Sr2AuP (space group R3m)
functional: optB88-vdW
volume: 31.2 Å³/atom

ordered Hg₀.₇₅Mg₀.₂₅S₀.₅Se₀.₅ (space group Cmm2, #35)
functional: B1WC
volume: 26.1 Å³/atom

RbNaCdS₂ (space group I4̄m2, #119)
functional: HSE06
volume: 27.2 Å³/atom

hexagonal-diamond germanium, under uniaxial strain of -2% in the [11̄00] direction
functional: MACE-MPA-0 (machine-learned potential)
volume: 23.3 Å³/atom
experiment: unstrained Ge (Fd-3m): volume 22.63 Å³/atom (diffraction)